Th₂NAsO in P3m1
functional: DFT-r2SCAN
V/N: 19.9 Å^3/atom

ScNi₂Zn intermetallic in P4/mmm
functional: r2SCAN+rVV10
V/N: 13.4 Å^3/atom

Hf₂FeCo₆ intermetallic in C2/m, ε_biax = +2% in the (010) plane
functional: PET-OMat-S (machine-learned potential)
V/N: 13.1 Å^3/atom

In₄HgAs₄Te in R3m
functional: DFT-PBEsol
V/N: 29.4 Å^3/atom

Mn6C in P-31m
functional: DFT-r2SCAN
V/N: 9.9 Å^3/atom

Al₆PSb₅ in Pmmm, under 4.5 GPa pressure
functional: PET-OMat-S (machine-learned potential)
V/N: 20.0 Å^3/atom

Al₂W₂O₇ (aluminum tungsten oxide) in C2/m, under 5 GPa pressure
functional: PET-OMat-S (machine-learned potential)
remark: doubtful: it relaxed to a cell whose proportions differ from the given one's by over 8%
V/N: 11.6 Å^3/atom

CuPtPd₄Au₂ intermetallic in I4/mmm
functional: DFT-PBEsol
V/N: 14.8 Å^3/atom

MgCd₆ZnS₈ (magnesium cadmium zinc sulfide) in P4̄2m
functional: DFT-PBEsol
V/N: 23.7 Å^3/atom

Al₂In₄NAs₅ in Pm
functional: DFT-r2SCAN
V/N: 24.1 Å^3/atom

La5Sb3 in P63/mcm
functional: SevenNet-0 (machine-learned potential)
V/N: 33.1 Å^3/atom

Al₂Ir₂FeMnNb₂ in P4̄m2, ε_biax = -0.75% in the (001) plane
functional: MS1
V/N: 14.0 Å^3/atom

praseodymium gallate (PrGaO₃) in Pm3̄m
functional: MACE-MPA-0 (machine-learned potential)
V/N: 11.8 Å^3/atom

Pt₃In₂ intermetallic in P6₃/mmc, -2% [11̄00] uniaxial strain
functional: PET-OMat-S (machine-learned potential)
V/N: 19.3 Å^3/atom

CdMgSi₂As₄ in Ama2
functional: DFT-PBEsol
V/N: 24.0 Å^3/atom

Cu₂SnAs₂ (copper tin arsenide) in I4̄2d
functional: DFT-PBEsol
V/N: 20.2 Å^3/atom

Hf3ZrPd4Ge4 in Cm, -1% uniaxial strain along [100]
functional: DFT-r2SCAN
V/N: 17.4 Å^3/atom

Sr₄Zr₃O₁₀ (strontium zirconium oxide) in I4/mmm
functional: DFT-HSE06
V/N: 14.7 Å^3/atom

ordered Mg₀.₂₅Hg₀.₇₅S in R3m, +2% [11̄00] uniaxial strain
functional: MACE-MPA-0 (machine-learned potential)
V/N: 26.3 Å^3/atom

IrNi₂Cu₂Al₅ intermetallic in P4mm
functional: DFT-r2SCAN
V/N: 12.5 Å^3/atom

PtAg₁₅ intermetallic in P6̄m2
functional: optPBE-vdW
V/N: 17.9 Å^3/atom

Zr₃Ni₄ intermetallic in I4/mmm
functional: DFT-r2SCAN
V/N: 15.5 Å^3/atom

Mo2Re2S7Se in P3m1, at 2 GPa
functional: r2SCAN+D3(BJ)
V/N: 17.4 Å^3/atom

Ta₆Mo intermetallic in I4/mmm, under 1.5 GPa pressure
functional: WC
V/N: 17.2 Å^3/atom

scandium trihydride (ScH₃) in R3̄c, under 10 GPa pressure
functional: PET-OMAD-S (machine-learned potential)
V/N: 8.1 Å^3/atom

VHf₂Si₂Ge in Cmmm
functional: DFT-PBEsol
V/N: 15.8 Å^3/atom

CCl3F3Si in C2/m
functional: r2SCAN+rVV10
V/N: 20.1 Å^3/atom
experiment: volume = 21.24 Å³/atom (diffraction)

monteponite (cadmium oxide), ε_biax = +2% in the (110) plane
functional: MS2
V/N: 13.4 Å^3/atom
experiment: unstrained CdO (Fm-3m): volume = 12.95 Å³/atom (diffraction)

SrNiPdSi (strontium nickel palladium silicide) in P3̄m1
functional: WC
V/N: 19.3 Å^3/atom

LaBiCu₂O₄ (lanthanum bismuth copper oxide) in P3̄m1
functional: DFT-HSE06
V/N: 17.6 Å^3/atom

InBN₂ in R3m
functional: DFT-r2SCAN
V/N: 10.6 Å^3/atom

ordered Zr₀.₇₅Ti₀.₂₅O₂ in P4̄3m
functional: MACE-MPA-0 (machine-learned potential)
V/N: 11.3 Å^3/atom